Calculated properties

[GW (G0W0@r²SCAN)] Zn4CdMgO6 (space group P3), neutral Cd-on-Zn antisite (site 2 of 2), 36-atom cell: computed largest energy gap near the Fermi level = 1.857 eV, computed HOMO-LUMO gap = 1.857 eV
[LDA] Ge3AsP2 (space group C2/m), Al-for-Ge substitution (next to 1 Ge and 3 P), 1 in 18: computed largest energy gap near the Fermi level = 0.322 eV, computed HOMO-LUMO gap = 0.000 eV
[M06-SX] SO3 (sulfuric anhydride) (space group P21/c): computed largest energy gap near the Fermi level = 8.094 eV, computed HOMO-LUMO gap = 8.094 eV
[HSE06] InN (indium mononitride), Nb-for-In substitution, 1 in 18: computed largest energy gap near the Fermi level = 0.749 eV, computed HOMO-LUMO gap = 0.000 eV [experiment: undoped InN (wurtzite, P63mc): band gap = 0.7 eV (298 K, approximate)]
[HSE06+SOC] B4 magnesium selenide: computed largest energy gap near the Fermi level = 3.537 eV, computed HOMO-LUMO gap = 3.537 eV [experiment: MgSe (zinc blende, F-43m): band gap = 4.05 eV (300 K)]
[PBEsol] chalcopyrite copper aluminum selenide (space group I-42d): computed largest energy gap near the Fermi level = 0.933 eV, computed HOMO-LUMO gap = 0.933 eV [experiment: band gap = 2.6 eV]
[GW (G0W0@HSE06)] SnHgAg2S2Se2 (space group C2), Au-for-Ag substitution, 25% Au: computed largest energy gap near the Fermi level = 1.318 eV, computed HOMO-LUMO gap = 1.318 eV
[DD-RSH-CAM] WSSe (space group Pnnm), neutral S vacancy, 24-atom cell: computed largest energy gap near the Fermi level = 1.002 eV, computed HOMO-LUMO gap = 1.002 eV [experiment: WSSe (P3m1): optical gap = 1.89 eV (film, 1 layer, 4 K, reflectance contrast and photoluminescence)]